Calculated properties

Calculations on Cs2ScCl5 (space group P4/mmm) with HSE06 hybrid DFT yield a computed direct band gap of 5.107 eV.

Calculations on YScInN3 (space group P3m1) with DFT (PBEsol) yield a static dielectric constant κ of 45.9.

Calculations on GeHfO₆Sn (space group P312, trigonal) with revPBE0 yield a computed direct band gap of 4.257 eV, a Voigt–Reuss–Hill shear modulus of 108.7 GPa, a Hill Young's modulus EH of 278.3 GPa, a single-crystal elastic constant C11 of 380.3 GPa, a single-crystal elastic constant C12 of 162.4 GPa and a single-crystal elastic constant C13 of 141.2 GPa.

Calculations on Ba2Ag2S2Se (space group C2/m) (-1.5% biaxial strain in the (001) plane) with HSE06 hybrid DFT yield a longest center-to-vertex distance in the Ba coordination polyhedron of 3.740 Å and an ε⊥ (normal to the (001) plane) of 0.920 %.

Calculations on AgGaI₄ (space group I4̄, tetragonal) with DFT (PBEsol) yield a static dielectric constant κ of 6.4.

With N12, we obtain for HgMg₂SSe₂ (space group P3m1, trigonal) a θD from elastic constants of 214.9 K.

With DFT-LDA, we obtain for monoclinic NiP2 (space group C2/c) (+3% biaxial strain in the (010) plane, other dimensions held) a computed energy gap of 0.39 eV. In the lab, unstrained NiP2 (C2/c) shows an optical gap of 0.73 eV (298 K).

Calculations on PoSe₄Te (space group P2/m, monoclinic) (+5.4% shear strain between [100] and [010]) with rVV10 yield a lowest Γ-point phonon frequency excluding acoustic modes (imaginary reported as negative) of 15.14 cm^-1.

Calculations on calcium peroxide (CaO₂) (space group Pna2₁, orthorhombic) (-3% biaxial strain in the (001) plane, other dimensions held) with DFT (PBEsol) yield a static dielectric constant κ of 8.7.

With PET-OMat-S (machine-learned potential), we obtain for CuNbNi₆ (space group Cmmm, orthorhombic) (at 4 GPa) a lowest Γ-point phonon frequency excluding acoustic modes (imaginary reported as negative) of 97.66 cm^-1.

Calculations on TaMoSi2 (space group Pmm2) with DFT (PBEsol) yield an atomic volume of 15.0 Å³ per atom.

Calculations on CHf₄N₃ (space group P4/mmm, tetragonal) with mBEEF yield a computed energy gap of 0.00 eV.

With MS0, we obtain for C₄F₁₂P₂ (space group P1̄, triclinic) (remark: doubtful) an electron effective mass of 3.89 mₑ.

With HSE06 hybrid DFT, we obtain for AsBi₂Sb₅Ti₄ (space group Amm2, orthorhombic) a density of electronic states g(E) within roughly 0.4 eV on either side of the Fermi level of 0.274 states/eV per atom and a Ti₂BiSb₃–Ti₂BiAs₃ mixing energy (Fmm2 endmembers as reference) of 11.48 meV atom⁻¹.

Calculations on alpha-boron (space group R3̄m, rhombohedral) with r2SCAN meta-GGA yield a lattice parameter along the a axis of 4.899 Å, a cell parameter along the c axis of 12.51 Å, a crystallographic density Dx of 2.485 g/cm3, a mean nearest-neighbour (NN) spacing of 1.720 Å, a shortest B–neighbor distance in the first coordination shell of 1.667 Å and a longest center-to-vertex distance in the B coordination polyhedron of 2.015 Å. Measurements on it find a = 4.908, c = 12.567 Å (α-rhombohedral, hexagonal axes). Measurements on B (β, R-3m) find a density of 2.3 g/cm³.

Calculations on Ga₃PSb₂ (space group P3m1, trigonal) with r2SCAN meta-GGA (remark: metallic, and in good metals electrons carry most of the heat; the lattice part leaves out scattering by electrons, so may be too high) yield a lowest Γ-point phonon frequency excluding acoustic modes (imaginary reported as negative) of 44.38 cm^-1, an orientation-averaged phonon thermal conductivity at room temperature of 19.27 W/m·K, a lattice thermal conductivity κ⊥ (normal to c) at room temperature of 19.84 W/m·K, a c-axis κ_lat at room temperature of 18.15 W/m·K and an isotopically pure lattice thermal conductivity κ_pure at room temperature, averaged over x, y and z of 19.68 W/m·K.

Calculations on InAl2N3 (space group P3m1) with HSE06 hybrid DFT yield a computed direct band gap of 2.220 eV.

With r2SCAN+rVV10, we obtain for tungsten disulfide (WS₂) (space group P6₃mc, hexagonal) (on the lattice of SnS2) a lowest Γ-point phonon frequency excluding acoustic modes (imaginary reported as negative) of -42.40 cm^-1.

Calculations on scandium digermanide (ScGe₂) (space group Cmcm, orthorhombic) (+3.6% uniaxial strain along [001]) with DFT (PBEsol) yield a density of electronic states g(E) within roughly 0.2 eV on either side of the Fermi level of 0.377 states/eV per atom, a strain energy Es of 11.15 meV atom⁻¹ and a uniaxial tensile stress (negative in compression) of 5.441 GPa.

Calculations on NbPbRh (space group F4̄3m, cubic) with rSCAN (remark: doubtful) yield a harmonic average of the effective mass of holes over crystal directions of 0.446 mₑ.

With GW (G₀W₀@HSE06), we obtain for scandium(III) sulfide (Sc₂S₃) (space group C2/c, monoclinic) a computed energy gap of 2.64 eV. Measurements on Sc2S3 (Fddd) find a band gap of 2.78 eV.

With WC, we obtain for zinc oxide (ZnO) (+6.75% shear strain between [0001] and [1-100]) a computed direct band gap of 0.695 eV. Experiment gives unstrained ZnO (P63mc) a band gap of 3.37 eV (powder, 10 K, photoluminescence).

With r2SCAN meta-GGA, we obtain for Pb6ZnS2Se5 (space group R3m) an atomic volume of 34.6 Å³ per atom.

With r2SCAN+SOC, we obtain for In₂Mg₆N (space group Fm3̄m, cubic) an atomic volume of 19.1 Å³ per atom.